Computed values

| Crystal | Space group | Case | Functional | Cell volume per atom [Å³/atom] | lab value |
|---|---|---|---|---|---|
| K4Cl3Br | Pmmm | -1.2% biaxial strain in the (010) plane | DFT (LDA) | 24.8 | - |
| CrWN₂ | Pmm2, orthorhombic | -2% uniaxial strain along [010] | DFT (r2SCAN) | 9.1 | - |
| NaTaN2 | R-3m | - | DFT-PBEsol | 11.8 | - |
| Fe₃Co₂Ni₇ | P4̄m2, tetragonal | - | DFT-PBEsol | 10.6 | - |
| SnHfS4 | Cmmm | - | PET-OMAD-S (machine-learned potential) | 22.4 | - |
| In₂GaP₃ | P3m1, trigonal | - | GFN1-xTB (tight binding) | 24.9 | - |
| KBiO₂ | R3̄m, rhombohedral | at 5 GPa | DFT-PBEsol | 16.5 | KBiO2 (C2/c) at ambient pressure: volume 18.92 Å³/atom (diffraction) |
| PtNiCu₂ | C2/m, monoclinic | - | SevenNet-0 (machine-learned potential) | 12.7 | - |
| SiGe | P2₁/m, monoclinic | +2% biaxial strain in the (001) plane | DFT-PBEsol | 22.0 | - |
| Si₃C | P3m1, trigonal | +1.6% biaxial strain in the (0001) plane | GFN1-xTB (tight binding) | 16.8 | - |
| TaNbS5 | I4mm | - | revPBE | 34.8 | - |
| wurtzite GaP | - | - | MACE-MPA-0 (machine-learned potential) | 21.0 | GaP (F-43m): volume 20.24 Å³/atom (diffraction) |